body-centered cubic vanadium | PBEsol | volume 13.0 Å³ per atom [observed: volume = 13.82 Å³/atom (diffraction)]
intermetallic Pd2In3 (P-3m1) | LDA | density of states within about 0.2 eV of the Fermi level 0.277 states/eV per atom